Simulation summary

With HSE06, we obtain for a neutral interstitial O atom in Ga6PAs3Sb2 (#21) (supercell size: 24 atoms) a computed largest energy gap near the Fermi level of 1.085 eV and a computed highest occupied to lowest unoccupied eigenvalue gap of 1.085 eV.

In the lab, undoped SnO2 (P42/mnm) shows a band gap of 3.6 eV (bulk). With PBEsol, we obtain for Sn-site Be in rutile SnO2 (1/16 substitution) (remark: doubtful: the moment doesn't fit the electron count, so bands are partly filled on this k-mesh) a computed largest energy gap near the Fermi level of 1.041 eV and a computed highest occupied to lowest unoccupied eigenvalue gap of 0.000 eV.

Calculations on Sb-site Bi (site 2 of 4) in CdAl4Sb4S (#8) (1/12 substitution) with GW (G₀W₀@r2SCAN) yield a computed largest energy gap near the Fermi level of 1.336 eV and a computed highest occupied to lowest unoccupied eigenvalue gap of 1.336 eV.

With HSE06, we obtain for Si-site Ti in K2NiF4-type Ca2SiO4 (#139) (1/5 substitution) a computed largest energy gap near the Fermi level of 5.010 eV and a computed highest occupied to lowest unoccupied eigenvalue gap of 5.010 eV.

In the lab, undoped Ag2S (P21/c) shows a band gap of 1.1 eV (approximate). Calculations on Ag-site Cu (6-fold site) in Ag2S (#63) (1/16 substitution) with r²SCAN yield a computed largest energy gap near the Fermi level of 1.553 eV and a computed highest occupied to lowest unoccupied eigenvalue gap of 1.553 eV.

When undoped CaSnO3 (R-3) is measured, the band gap is 4.4 eV (powder, optical absorption). Calculations on Sn-site Sc in ilmenite-type CaSnO3 (1/8 substitution) with LDA yield a computed largest energy gap near the Fermi level of 3.145 eV and a computed highest occupied to lowest unoccupied eigenvalue gap of 0.000 eV.

Experimentally, undoped Li3TaO4 (alloy, Fm-3m) has a band gap of 4.65 eV. Calculations on a neutral O vacancy (next to 5 Li and 1 Ta) in Li3TaO4 (C2/m) (48-atom cell) with HSE06 (remark: doubtful: the moment doesn't fit the electron count, so bands are partly filled on this k-mesh) yield a computed largest energy gap near the Fermi level of 3.212 eV, a computed highest occupied to lowest unoccupied eigenvalue gap of 0.000 eV, a total spin magnetic moment of the cell of 1 μ_B and a highest spin moment of any atom of 0.204 μ_B.

With HISS, we obtain for S-site As (site 2 of 3) in NaAlP2S6 (#43) (1/24 substitution) a computed largest energy gap near the Fermi level of 2.128 eV, a computed highest occupied to lowest unoccupied eigenvalue gap of 2.128 eV, a total spin magnetic moment of the cell of 1 μ_B and a highest spin moment of any atom of 0.377 μ_B.